DFT results

crystal	space group	case	theory	remark	calculated energy gap [eV]	measured
β-Ge$_3$N$_4$	-	uniaxial strain ε = +2.4% along [1-100]	HSE06@PBE	-	3.5	-
ThO2	Fm-3m	+1.8% shear strain between [001] and [110]	DFT (PBEsol)	-	4.4	unstrained ThO2 (Fm-3m): band gap 5.75 eV
tetragonal Bi$_6$SrBa	P4/mmm	-	DFT (PBEsol)	-	0.0	-
cubic SrCl$_2$	-	-	GW (G₀W₀@PBE)	-	7.6	band gap 7.5 eV (Cl K and L2)
CdHgSe2	P-4m2	-	MS2	doubtful: so small a gap may close between the k-points	0.0	-
trigonal Al$_2$InSb$_3$	P3m1	at 3 gigapascals	DFT (PBEsol)	-	0.9	-
tetragonal BVO$_4$	I-4	uniaxially strained by +1.6% along [110], zero transverse strain	vdW-DF	-	2.8	-
rhombohedral SnCd$_2$GeO$_6$	R3	-1% biaxial strain parallel to (0001)	HSE06@PBE	-	2.2	-
cubic Bi$_2$O$_3$	Fd-3m	+1% biaxial strain parallel to (111)	HSE06@PBE	-	3.9	Bi2O3 (phase not stated): band gap 2.8 eV (n-type)
trigonal Sn$_2$GeSeTe$_2$	P3m1	-	PBE0@PBE	-	1.1	-
trigonal TaHf$_3$Se$_7$Te	P3m1	uniaxial strain ε = +3% along [0001]	DFT (PBE)	-	0.0	-
monoclinic TiHfO$_4$	C2/m	+3% equibiaxial strain in (010), other strain components zero	HSE06 hybrid DFT	-	4.1	TiHfO4 (orthorhombic, Pbcn): optical gap 3.42 eV (film, annealed, indirect allowed transition, XPS Hf:Ti 0.38:0.62, optical absorption)